Comparing methods with experiment: volume

LiH (Fm-3m)
- calculated, revPBE+D3: 6.85 Å³/atom
- calculated, PET-OMat (a learned potential that was trained on PBE), at its own relaxed structure and not DFT's: 7.98 Å³/atom
- calculated, hybrid DFT (HSE06): 7.93 Å³/atom
- calculated, DFT-PBEsol: 7.88 Å³/atom
- calculated, PBE0: 7.95 Å³/atom
- measured: 8.45 Å³/atom (diffraction)
- measured: 8.16 Å³/atom (diffraction)

LiMoO2(PO4) (Pbcn)
- calculated, DFT (r2SCAN): 13.33 Å³/atom
- measured: 13.12 Å³/atom (293 K, diffraction)

Na3Sr3GaAs4 (P63mc)
- calculated, DFT (r2SCAN): 27.43 Å³/atom
- calculated, r2SCAN+rVV10: 27.05 Å³/atom
- measured: 27.33 Å³/atom (diffraction)

C9H11AlN2 (C2/m)
- calculated, r2SCAN+rVV10: 9.62 Å³/atom
- measured: 9.94 Å³/atom (100 K, diffraction)

cubic perovskite KZnF3 (Pm-3m)
- calculated, RPBE: 14.93 Å³/atom
- calculated, r2SCAN+D3(BJ): 13.1 Å³/atom
- calculated, DFT-PBEsol: 13.23 Å³/atom
- calculated, DFT (r2SCAN): 13.25 Å³/atom
- calculated, DFT-PBE: 14.11 Å³/atom
- measured: 13.29 Å³/atom (diffraction)

CsS3 (P-1)
- calculated, hybrid DFT (HSE06): 33.26 Å³/atom
- calculated, DFT-PBEsol: 29.91 Å³/atom
- calculated, DFT-PBE: 34.47 Å³/atom
- calculated, r2SCAN+rVV10: 30.15 Å³/atom
- calculated, DFT (r2SCAN): 31.82 Å³/atom
- measured: 30.64 Å³/atom (diffraction)

C2H7I3N2O2 (P21/c)
- calculated, r2SCAN+rVV10: 15.54 Å³/atom
- measured: 15.95 Å³/atom (100 K, diffraction)

C6H6ON2S2 (P21)
- calculated, vdW-DF: 12.28 Å³/atom
- calculated, r2SCAN+D3(BJ): 11.21 Å³/atom
- calculated, vdW-DF2: 11.88 Å³/atom
- calculated, HSE06+D3(BJ): 11.33 Å³/atom
- calculated, r2SCAN+D3(BJ)-ATM: 11.34 Å³/atom
- measured: 11.79 Å³/atom (203 K, diffraction)

LaCuTeS (P21/c)
- calculated, CHGNet 0.3.0 (machine-learned potential): 23.94 Å³/atom
- calculated, DFT-PBEsol: 22.6 Å³/atom
- calculated, PET-MAD-S 1.6+D3(BJ) (machine-learned potential): 23.25 Å³/atom
- calculated, hybrid DFT (HSE06): 23.66 Å³/atom
- calculated, DFT (r2SCAN): 23.75 Å³/atom
- measured: 23.46 Å³/atom (153 K, diffraction)

L12 Ni3Sn
- calculated, DFT (r2SCAN): 12.54 Å³/atom
- calculated, revTPSS: 12.35 Å³/atom
- calculated, DFT-PBE: 13.02 Å³/atom
- calculated, hybrid DFT (HSE06): 12.5 Å³/atom
- calculated, LAK: 13.27 Å³/atom
- measured: 13.03 Å³/atom (diffraction)

Na2Ti2Si2O9 (Pbcn)
- calculated, hybrid DFT (HSE06): 11.01 Å³/atom
- calculated, r2SCAN+U: 10.99 Å³/atom
- calculated, DFT (r2SCAN): 10.97 Å³/atom
- measured: 11.01 Å³/atom (diffraction)

Er2(SO4)3 (Pbcn)
- calculated, DFT (r2SCAN): 15.85 Å³/atom
- calculated, hybrid DFT (HSE06): 16.04 Å³/atom
- measured: 16.20 Å³/atom (diffraction)